Calculated properties

1. boron nitride (BN) in P-6m2: GFN1-xTB (tight binding) (remark: without LO-TO splitting) maximum zone-center phonon frequency (no LO-TO splitting) 1255 1/cm [expt.: BN (hexagonal, P63/mmc): highest zone-centre phonon = 1370 cm⁻¹ (Lorentz oscillator parameters from literature infrared data)]
2. cubic perovskite BZO, (001) biaxial strain, ε = +1.5%: PBE (remark: without LO-TO splitting) maximum zone-center phonon frequency (no LO-TO splitting) 477 1/cm [expt.: unstrained BaZrO3 (cubic perovskite, Pm-3m): highest zone-centre phonon = 516 cm⁻¹ (single crystal, infrared reflectivity with Kramers-Kronig analysis)]
3. TiNiGeSi in Pm: PET-OMat-S (machine-learned potential) (remark: without LO-TO splitting) maximum zone-center phonon frequency (no LO-TO splitting) 367 1/cm
4. SiGe in R-3m, (0001) biaxial strain, ε = -1%: Tersoff (force field) (remark: without LO-TO splitting) maximum zone-center phonon frequency (no LO-TO splitting) 506 1/cm [expt.: Si0.5Ge0.5 (diamond-type random alloy, Fd-3m): highest zone-centre phonon = 490 cm⁻¹ (film, 300 K, Raman scattering)]
5. trigonal elemental selenium in P3_221: revPBE+D3 (remark: without LO-TO splitting) maximum zone-center phonon frequency (no LO-TO splitting) 211 1/cm [expt.: highest zone-centre phonon = 237 cm⁻¹ (trigonal selenium, single crystal, A1, Raman)]
6. HfNbCr2Mo4 in P4/mmm: PBEsol (remark: without LO-TO splitting) maximum zone-center phonon frequency (no LO-TO splitting) 282 1/cm
7. WSeTe, sheet, uniaxial strain of +2.25% parallel to the shortest primitive vector: CHGNet 0.3.0 (machine-learned potential) (remark: without LO-TO splitting) maximum zone-center phonon frequency (no LO-TO splitting) 228 1/cm
8. Cd2SSe in P4/mmm, -1.6% [001] uniaxial strain: MACE-MPA-0 (machine-learned potential) (remark: without LO-TO splitting) maximum zone-center phonon frequency (no LO-TO splitting) 204 1/cm
9. SiSn in Fmmm, -3.6% biaxial strain in the (010) plane, other dimensions held: GFN1-xTB (tight binding) (remark: doubtful: it relaxed to a cell whose proportions differ from the given one's by over 8%; without LO-TO splitting) maximum zone-center phonon frequency (no LO-TO splitting) 591 1/cm
10. hexagonal WSi2 in P6222: PBEsol (remark: without LO-TO splitting) maximum zone-center phonon frequency (no LO-TO splitting) 425 1/cm [expt.: WSi2 (I4/mmm): highest zone-centre phonon = 450 cm⁻¹ (film, Raman scattering)]
11. TiRu2In in P4/mmm: PET-MAD-S 1.6 (machine-learned potential) (remark: without LO-TO splitting) maximum zone-center phonon frequency (no LO-TO splitting) 301 1/cm
12. MnPt2CoB2 in Cm: PET-OMat-S (machine-learned potential) (remark: without LO-TO splitting) maximum zone-center phonon frequency (no LO-TO splitting) 515 1/cm
13. Cu2Al2S3Se in C2: PBEsol (remark: without LO-TO splitting) maximum zone-center phonon frequency (no LO-TO splitting) 431 1/cm
14. α-PbO in P4/nmm, +2.25% biaxial strain in the (001) plane: rev-vdW-DF2 (remark: without LO-TO splitting) maximum zone-center phonon frequency (no LO-TO splitting) 363 1/cm
15. HfSi7C8 in P3m1: PET-OMat-S (machine-learned potential) (remark: without LO-TO splitting) maximum zone-center phonon frequency (no LO-TO splitting) 887 1/cm
16. SrAl2PbO6 in R32: SevenNet-0 (machine-learned potential) (remark: without LO-TO splitting) maximum zone-center phonon frequency (no LO-TO splitting) 687 1/cm
17. Pb2ZnI6 in P3m1: SevenNet-l3i5+D3(BJ) (machine-learned potential) (remark: without LO-TO splitting) maximum zone-center phonon frequency (no LO-TO splitting) 142 1/cm
18. MgCdZn2O4 in Amm2: PET-OMat-S (machine-learned potential) (remark: without LO-TO splitting) maximum zone-center phonon frequency (no LO-TO splitting) 556 1/cm
19. Al2NP in P3m1, shear strain of +2.25% between the [0001] and [1-100] directions: PBEsol (remark: without LO-TO splitting) maximum zone-center phonon frequency (no LO-TO splitting) 646 1/cm
20. rock-salt scandium monobismuthide in Fm-3m: PET-MAD-S 1.6 (machine-learned potential) (remark: without LO-TO splitting) maximum zone-center phonon frequency (no LO-TO splitting) 180 1/cm
21. ZrGeO4 in I-4m2, at 2 GPa: PBEsol (remark: without LO-TO splitting) maximum zone-center phonon frequency (no LO-TO splitting) 730 1/cm [expt.: ZrGeO4 (I41/a) at ambient pressure: highest zone-centre phonon = 802 cm⁻¹ (powder, Raman spectroscopy)]
22. cristobalite-type germanium oxide in P4_12_12: PBEsol (remark: without LO-TO splitting) maximum zone-center phonon frequency (no LO-TO splitting) 908 1/cm [expt.: GeO2 (rutile, P42/mnm): highest zone-centre phonon = 870 cm⁻¹ (single crystal, nonpolarized backscattering Raman)]
23. GaAl3O6 in R3, lattice parameters set to ScAl3O6 values: PBEsol (remark: without LO-TO splitting) maximum zone-center phonon frequency (no LO-TO splitting) 674 1/cm
24. 4H-germanium: PET-MAD-S 1.6 (machine-learned potential) (remark: without LO-TO splitting) maximum zone-center phonon frequency (no LO-TO splitting) 288 1/cm [expt.: Ge (diamond, Fd-3m): highest zone-centre phonon = 300.6 cm⁻¹ (Raman)]
25. tetragonal bismuthyl iodide: PBE+D3(BJ) (remark: without LO-TO splitting) maximum zone-center phonon frequency (no LO-TO splitting) 429 1/cm
26. ScInO3 in R-3, +1% biaxial strain in the (0001) plane: PBEsol (remark: without LO-TO splitting) maximum zone-center phonon frequency (no LO-TO splitting) 590 1/cm
27. 2H-elemental silver, +1% [0001] uniaxial strain: PBE (remark: without LO-TO splitting) maximum zone-center phonon frequency (no LO-TO splitting) 153 1/cm
28. LiAlPCl in R3m: PET-OMAD-S (machine-learned potential) (remark: without LO-TO splitting) maximum zone-center phonon frequency (no LO-TO splitting) 505 1/cm
29. CdZnO2 in Pmc2_1, +2.25% equibiaxial strain in (010), other strain components zero: PET-OMat-S (machine-learned potential) (remark: without LO-TO splitting) maximum zone-center phonon frequency (no LO-TO splitting) 467 1/cm
30. elemental gallium-I, -0.8% [010] uniaxial strain: MACE-MPA-0 (machine-learned potential) (remark: without LO-TO splitting) maximum zone-center phonon frequency (no LO-TO splitting) 198 1/cm [expt.: unstrained Ga (Cmce): highest zone-centre phonon = 246 cm⁻¹ (Raman scattering)]
31. GaInAsSb in Pmm2: LDA (remark: without LO-TO splitting) maximum zone-center phonon frequency (no LO-TO splitting) 230 1/cm
32. rubidium hexafluoroantimonate (RbSbF6) in R-3, lattice parameters set to CsSbF6 values: PBE (remark: without LO-TO splitting) maximum zone-center phonon frequency (no LO-TO splitting) 564 1/cm